{"formula": "YLuSi2O7", "sg": "C2", "xc": "HSE06@PBE", "theoretical band gap [eV]": 6.62}
{"formula": "SiGe", "sg": "P3m1", "xc": "MS2", "theoretical band gap [eV]": 0.72, "measured": "Si0.5Ge0.5 (alloy, amorphous): optical gap 1.43 eV (film, hydrogenated a-Si,Ge:H, about 50 at.% Ge, magnetron sputtered, Tauc plot)"}
{"formula": "SrFe2ZrO6", "sg": "P4/mmm", "case": "under 16 GPa pressure", "xc": "HSE", "net moment [μB per atom]": 0.20}
{"formula": "lanthanum tantalate (LaTaO4)", "sg": "P-4m2", "xc": "LDA (VWN)", "mean electron mass [electron masses]": 0.81}
{"formula": "Fe3PtNi3", "sg": "R3m", "case": "-1.2% (0001) biaxial strain", "xc": "LDA", "net moment [μB per atom]": 1.44}
{"formula": "Al2PSb", "sg": "R3m", "xc": "r²SCAN", "volume [Å³ per atom]": 24.7}
{"formula": "NaCrN2", "sg": "I-42d", "case": "+1.6% biaxial strain in the (001) plane", "xc": "SevenNet-l3i5 (machine-learned potential)", "energy relative to the unstrained cell [meV/atom]": 1.579, "mean in-plane stress, positive in tension [GPa]": 1.147}
{"formula": "Ga3Al4P7", "sg": "R3m", "case": "R3m-ordered, unlike-pair fraction 43%", "xc": "r²SCAN", "energy of formation [eV per atom]": -0.65}
{"formula": "Al3B5As8", "sg": "Cm", "case": "+2% (010) biaxial strain, out-of-plane dimension fixed", "xc": "r²SCAN", "mean distance to the nearest neighbour [Å]": 2.096, "shortest distance from Al to its first shell of neighbours [Å]": 2.201, "longest distance from Al to its first shell of neighbours [Å]": 2.538}
{"formula": "spinel AgIn5S8", "case": "+2% (001) biaxial strain", "xc": "PW91", "energy relative to the unstrained cell [meV/atom]": 2.515, "mean in-plane stress, positive in tension [GPa]": 0.828}
{"formula": "PtAgCuAl", "sg": "Pmmm", "case": "+1% strain along [010], no Poisson relaxation", "xc": "GGA-PBEsol", "density of states within about 0.2 eV of the Fermi level [states/eV per atom]": 0.374, "mean Fermi velocity [10⁵ m/s]": 7.035, "energy relative to the unstrained cell [meV/atom]": 0.892, "uniaxial stress, positive in tension [GPa]": 2.252}
{"formula": "lithium bismuthate (LiBiO3)", "sg": "R-3c", "case": "under 5 GPa pressure", "xc": "GGA-PBEsol", "volume [Å³ per atom]": 11.5}
{"formula": "In4PAs2Sb", "sg": "Cm", "xc": "PET-OMat-S (machine-learned potential)", "bulk modulus [GPa]": 46}
{"formula": "WMoO6", "sg": "Cmmm", "case": "under 5 GPa pressure", "xc": "PET-OMat-S (machine-learned potential)", "volume [Å³ per atom]": 15.0}
{"formula": "Ba2Si3Ge", "sg": "Imm2", "xc": "optB88-vdW", "volume [Å³ per atom]": 27.1}
{"formula": "Ta3VO10", "sg": "Pm", "case": "-0.8% (001) biaxial strain", "xc": "GGA-PBEsol", "longest distance from Ta to its first shell of neighbours [Å]": 2.251, "strain normal to the (001) plane [%]": 0.617}
{"formula": "CaCo2CO", "sg": "Fmmm", "xc": "PET-OMat-S (machine-learned potential)", "remark": "doubtful: it relaxed to a cell whose proportions differ from the given one's by over 8%", "volume [Å³ per atom]": 14.2}
{"formula": "CsCl-type thallium(I) iodide", "xc": "r²SCAN", "hole mass (harmonic mean over directions) [m_e]": 0.597, "shear modulus (Hill average) [GPa]": 8.63, "Young's modulus (Hill average) [GPa]": 22.64, "elastic constant C11 [GPa]": 36.94, "elastic constant C12 [GPa]": 11.65}
{"formula": "CuAu-ordered Ga2PAs", "xc": "PET-OMAD-S (machine-learned potential)", "lowest optical phonon at the zone centre (negative if imaginary) [cm⁻¹]": 82.81}
{"formula": "Ba2ScTaO6", "sg": "P4/mmm", "case": "+1.5% (110) biaxial strain, out-of-plane dimension fixed", "xc": "GGA-PBE", "remark": "without LO-TO splitting", "top optical phonon [cm⁻¹]": 686}
{"formula": "MgCd2ZnO4", "sg": "Pm", "case": "+3.6% (001) biaxial strain", "xc": "PBE+D4", "theoretical smallest direct gap [eV]": 0.597}
{"formula": "MgZn7S8", "sg": "P3m1", "case": "+1% (0001) biaxial strain", "xc": "GGA-PBE", "hole mass (harmonic mean over directions) [m_e]": 0.436, "energy relative to the unstrained cell [meV/atom]": 1.544, "mean in-plane stress, positive in tension [GPa]": 1.322}
{"formula": "vanadium dioxide (VO2)", "sg": "Fm-3m", "xc": "revPBE", "volume [Å³ per atom]": 9.2, "measured": "VO2 (P21/c): volume 9.79 Å³/atom (diffraction)"}
{"formula": "anti-K2NiF4-type Sr4P2O", "xc": "GGA-PBE", "density [g/cm³]": 3.793, "mean distance to the nearest neighbour [Å]": 2.709, "lattice constant a [Å]": 4.835, "lattice constant c [Å]": 16.04, "mean distance from the P site to its 9 nearest neighbours [Å]": 3.327, "measured": "a = 4.794 Å"}